| Crystal | Symmetry | System | Method | Remark | Result | observed |
|---|---|---|---|---|---|---|
| magnesium scandium sulfide thiospinel | - | +1.5% equibiaxial strain in (001) | DFT-PBE | - | computed band gap 1.44 eV | unstrained MgSc2S4 (Fd-3m): band gap 3.0 eV (powder, 300 K, optical) |
| R8 silicon | R-3 | - | spline MEAM (force field) | doubtful: this method may have relaxed the cell to another structure than the given one | volume 17.0 Å³/atom | Si (Fd-3m): volume 20.02 Å³/atom (298 K, diffraction) |
| cadmium zinc chloride Cd2ZnCl6 | - | isolated sheet | HSE06@PBE | - | computed band gap 5.31 eV | - |
| manganese chromium titanium oxide MnCr2TiO6 | R3 | - | PET-OMat-S (machine-learned potential) | - | volume 10.7 Å³/atom | - |
| Si5GeN8 | Cc | uniaxial strain ∥ [100]: -2.4% | GLLB-SC | - | computed smallest direct gap 6.775 eV | - |
| GeGa2Sb2Se7 | P3m1 | - | DFT (r2SCAN) | doubtful: it includes the strain energy of another functional's geometry | formation energy -0.33 eV/atom | - |
| CdHgZnSe3 | Imm2 | - | SevenNet-l3i5 (machine-learned potential) | without LO-TO splitting | highest zone-center phonon frequency 187 cm-1 | - |
| Sn3Ge4Te7 | C2/m | -3% equibiaxial strain in (010) | DFT (r2SCAN) | doubtful | energy relative to the unstrained cell 19.27 meV/atom | - |
| SiAsCl | Ima2 | - | r2SCAN+D3(BJ) | - | computed smallest direct gap 1.371 eV | - |
| Ge4Sn | I-4m2 | - | DFT (LDA) | - | formation energy 0.04 eV/atom | - |
| Bi4Se3Te3 | Pm | - | MACE-MPA-0+D3(BJ) (machine-learned potential) | - | lowest optical phonon at the zone centre (negative if imaginary) 14.50 cm⁻¹ | - |
| Hf2Zr2CN3 | Imm2 | +2% equibiaxial strain in (010) | DFT-PBE | - | density of states within about 0.2 eV of the Fermi level 0.271 states/eV per atom | - |
| ScSb3Se2Te4 | Pm | - | PET-MAD-S 1.6+D3(BJ) (machine-learned potential) | - | formation energy -0.57 eV/atom | - |
| La2NiAl7 | I41md | - | DFT-PBE | - | computed gap between filled and empty bands at the mesh's k-points, which can be wider than the band gap (0 if under 0.1 eV) 0.00 eV | - |
| bismuth tantalum selenide BiTaSe4 | I41/a | - | DFT (LDA) | doubtful: it includes the strain energy of another functional's geometry | formation energy -0.28 eV/atom | - |
| Ti-Hf compound TiHf | Pmm2 | - | PET-OMAD-S (machine-learned potential) | - | volume 19.1 Å³/atom | - |
| GaInAsSb | P3m1 | -0.75% equibiaxial strain in (0001) | HSEsol | - | computed band gap 0.00 eV | - |
| Ta-Co compound TaCo2 | Fd-3m | - | DFT-PBE | doubtful: it includes the strain energy of another functional's geometry | formation energy -0.21 eV/atom | - |
| tin silicide SnSi2 | Cm | uniaxial ε_[100] = +3.6%, ε_⊥ = 0 | DFT-PBEsol | - | energy relative to the unstrained cell 12.38 meV/atom; uniaxial stress, positive in tension 4.375 GPa | - |
| Ga2AlPAs2 | Imm2 | - | RPBE | - | volume 23.5 Å³/atom | - |
| barium strontium titanium oxide Ba2SrTi3O9 | Cmmm | +3% equibiaxial strain in (001) | DFT-PBEsol | - | longest distance from O to its first shell of neighbours 2.061 Å; strain normal to the (001) plane -1.828 % | - |
| sodium lithium sulfide Na2LiS3 | Amm2 | (001) in-plane biaxial strain of +2%, no out-of-plane cell relaxation | SevenNet-l3i5 (machine-learned potential) | - | energy relative to the unstrained cell 2.806 meV/atom; mean in-plane stress, positive in tension 1.020 GPa | - |
| Ag-Cu-Sn compound Ag2Cu7Sn3 | P3m1 | - | PBE+D3(BJ) | - | density of states within about 0.4 eV of the Fermi level 0.233 states/eV per atom | - |
| RbOH | Cmcm | +4.5% shear strain between [010] and [001] | optB86b-vdW | - | hole mass (harmonic mean over directions) 1.928 m_e | - |
| GeSnO4 | P63mc | on the lattice of GeTiO4 | DFT (r2SCAN) | - | lowest optical phonon at the zone centre (negative if imaginary) -218.2 cm⁻¹; mean electronic relative permittivity 2.208; long-wavelength refractive index (mean over directions) 1.486; birefringence (extraordinary less ordinary index) 0.000 | - |
| AuBi3 | Fm-3m | - | DFT (r2SCAN) | doubtful | density of states within about 0.2 eV of the Fermi level 0.659 states/eV per atom; mean Fermi velocity 7.482 10⁵ m/s | - |
| cadmium zinc telluride Cd2ZnTe3 | I-4m2 | uniaxial strain ∥ [001]: -2% | PET-OMAD-S+D3(BJ) (machine-learned potential) | without LO-TO splitting | highest zone-center phonon frequency 186 cm-1 | - |
| Al3Cu | I4/mmm | - | PET-OMat-S (machine-learned potential) | - | lowest optical phonon at the zone centre (negative if imaginary) 122.9 cm⁻¹ | - |
| sodium cadmium arsenide Na5Cd2As3 | I4/mmm | - | PET-OMat-S (machine-learned potential) | without LO-TO splitting | highest zone-center phonon frequency 204 cm-1 | - |
| TbV7O12 | C2/m | - | PBE+U | - | lattice constant a 10.59 Å; lattice constant b 7.640 Å; lattice constant c 7.515 Å; β of the conventional cell 134.1 ° | - |
| BaMg2Bi2 | P-3m1 | - | GW (G0W0@LDA) | - | computed band gap 1.11 eV | - |
| TiNb | I41/amd | - | PW91 | - | density of states within about 0.4 eV of the Fermi level 1.614 states/eV per atom | - |